Simulation summary

Formula  Symmetry  Case  Theory  Result  experiment
ScHfAl₄  F4̄3m  -  r²SCAN  cell length a 7.484 Å; ρ_calc 5.250 g/cc; mean NN distance 2.796 Å  -
Co₂NiCu₃Sn₆  R3̄  at 8 GPa  r²SCAN  cell length a 6.802 Å; c 14.87 Å; ρ_calc 9.024 g/cc; mean NN distance 2.504 Å; minimum first-shell distance around Sn 2.532 Å; longest Sn bond length in the first coordination shell 2.640 Å  -
LaCoP  I4₁md  (001) in-plane biaxial strain of +1.6%  r²SCAN  cell length a 4.141 Å; c 13.39 Å; ρ_calc 6.621 g/cc; mean NN distance 2.507 Å; minimum first-shell distance around Co 2.285 Å; longest Co bond length in the first coordination shell 2.327 Å  -
PNO  P4̄  -  r²SCAN  cell length a 4.626 Å; c 6.982 Å; ρ_calc 2.711 g/cc; mean NN distance 1.540 Å  -
calcite CaCO3  R-3c  +2.25% biaxial strain in the (10-10) plane  r²SCAN  cell length a 4.972 Å; c 17.34 Å; ρ_calc 2.631 g/cc; mean NN distance 1.509 Å; minimum first-shell distance around Ca 2.371 Å; longest Ca bond length in the first coordination shell 2.397 Å  unstrained CaCO3 (calcite, R-3c): a = 4.989, c = 17.08 Å (X-ray powder diffraction), density = 2.711 g/cm³ (298 K)
In2Ga3P3As2  R3m  -  r²SCAN  cell length a 4.039 Å; c 49.75 Å; ρ_calc 4.831 g/cc; mean NN distance 2.429 Å  -
InAlPAs  R3m  -  r²SCAN  cell length a 4.096 Å; c 20.02 Å; ρ_calc 4.243 g/cc; mean NN distance 2.433 Å  -
Fr₂TlInCl₆  Fm3̄m  -  r²SCAN  cell length a 11.14 Å; ρ_calc 4.702 g/cc; mean NN distance 2.863 Å  -
monoclinic HfO₂  P2₁/c  at 2 GPa  r²SCAN  cell length a 5.091 Å; lattice parameter b 5.179 Å; c 5.263 Å; ρ_calc 10.21 g/cc; mean NN distance 2.071 Å; minimum first-shell distance around O 2.040 Å  HfO2 (P21/c): a = 5.116, b = 5.172, c = 5.295 Å (on the paper's own axes); HfO2 (monoclinic, baddeleyite type, P21/c) at ambient pressure: density = 10.108 g/cm³ (298 K, X-ray density)
NiAgCu2  I-4m2  -  r²SCAN  cell length a 3.706 Å; c 7.338 Å; ρ_calc 9.678 g/cc; mean NN distance 2.607 Å  -
hexagonal TiB₂  -  -  r²SCAN  cell length a 3.025 Å; c 3.222 Å; ρ_calc 4.519 g/cc; mean NN distance 1.956 Å; average nearest-neighbor distance around Ti (CN = 12) 2.376 Å  a = 3.028 Å (hexagonal), density = 4.52 g/cm³ (hexagonal, theoretical density)
NbSnS₂Se₂  P3̄m1  (0001) in-plane biaxial strain of +2.4%  r²SCAN+D3(BJ)  cell length a 3.669 Å; c 11.90 Å; ρ_calc 5.192 g/cc; mean NN distance 2.603 Å; minimum first-shell distance around Nb 2.633 Å; longest Nb bond length in the first coordination shell 2.633 Å  -